{"formula": "Cs2 Sn1 Te4 Zn2", "sg": "C2/m", "xc": "r²SCAN+SOC", "volume [Å³/atom]": 36.5}
{"formula": "Hf1 Ni1 Pt1 Zn1", "sg": "F-43m", "case": "+2% biaxial strain in the (111) plane", "xc": "GGA-PBEsol", "volume [Å³/atom]": 15.2}
{"formula": "C5 Cr1 Si3 Ti1", "sg": "P3m1", "case": "+1% biaxial strain in the (0001) plane", "xc": "r²SCANh", "volume [Å³/atom]": 11.2}
{"formula": "HfNbCu", "sg": "P4/nmm", "xc": "MS-PBEl", "volume [Å³/atom]": 16.9}
{"formula": "Hg4SSeTe2", "sg": "I-42m", "xc": "PBEsol0+SOC", "volume [Å³/atom]": 29.8}
{"formula": "KCdSbBrCl5", "sg": "P1", "xc": "GGA-PBEsol", "volume [Å³/atom]": 31.3}
{"formula": "Hg1 Pb4 S5", "sg": "R-3m", "xc": "DFT-LDA", "volume [Å³/atom]": 24.2}
{"formula": "Ag2 Ga1 In1 Se1 Te3", "sg": "P1", "case": "at 2 GPa", "xc": "HISS+SOC", "volume [Å³/atom]": 29.4}
{"formula": "Sr2CoO3", "sg": "Immm", "xc": "rigid-ion Morse (force field)", "remark": "doubtful: it relaxed to a cell whose proportions differ from the given one's by over 8%", "volume [Å³/atom]": 15.1}
{"formula": "C4 Nb1 Ta1 Ti2", "sg": "Pmmm", "xc": "GGA-PBEsol", "volume [Å³/atom]": 10.5}
{"formula": "Ru1 Sn2", "sg": "I4/mcm", "case": "-1.6% biaxial strain in the (100) plane", "xc": "r²SCAN", "volume [Å³/atom]": 19.2, "measured": "unstrained Ru1 Sn2 (I4/mcm): volume 19.37 Å³/atom (diffraction)"}
{"formula": "Cr3 Fe1 Mo2", "sg": "R-3m", "xc": "DFT-LDA", "volume [Å³/atom]": 12.1}
{"formula": "Si2 Ti1 Zr1", "sg": "Amm2", "xc": "r²SCAN", "volume [Å³/atom]": 16.3}
{"formula": "Ag2 Hf1 Te4 Zn1", "sg": "I-4", "xc": "B3LYP", "volume [Å³/atom]": 34.3}
{"formula": "C4 O6", "sg": "P2_1/c", "case": "at 4 GPa", "xc": "HSE06+D3(BJ)", "volume [Å³/atom]": 9.8}
{"formula": "Al1 In1 P2", "sg": "P-4m2", "case": "at 2 GPa", "xc": "SevenNet-0 (machine-learned potential)", "volume [Å³/atom]": 22.7}
{"formula": "Ti2 W1", "sg": "I4/mmm", "case": "-3% biaxial strain in the (001) plane", "xc": "HSE", "volume [Å³/atom]": 16.3}
{"formula": "Br4 Cl2 Cs5 Rb1", "sg": "C2/m", "xc": "vdW-DF2", "volume [Å³/atom]": 47.2}
{"formula": "Ca2 Pt1 Se1", "sg": "P4/mmm", "xc": "r²SCAN", "volume [Å³/atom]": 25.5}
{"formula": "Sr2RuH6", "sg": "Fm-3m", "xc": "PET-OMAD-S (machine-learned potential)", "volume [Å³/atom]": 11.8, "measured": "volume 12.19 Å³/atom (diffraction)"}
{"formula": "Be1 Se2 Te1 Zn2", "sg": "P3m1", "xc": "GGA-PBEsol", "volume [Å³/atom]": 22.2}
{"formula": "Cl6 Cs1 Ge1 K1", "sg": "F-43m", "xc": "HSE", "volume [Å³/atom]": 29.8}
{"formula": "Bi1 I1 Zn1", "sg": "Cmcm", "xc": "r²SCAN+D3(BJ)-ATM", "volume [Å³/atom]": 36.1}
{"formula": "Mo1 Nb2 Ta1", "sg": "C2/m", "xc": "DFT-LDA", "volume [Å³/atom]": 16.6}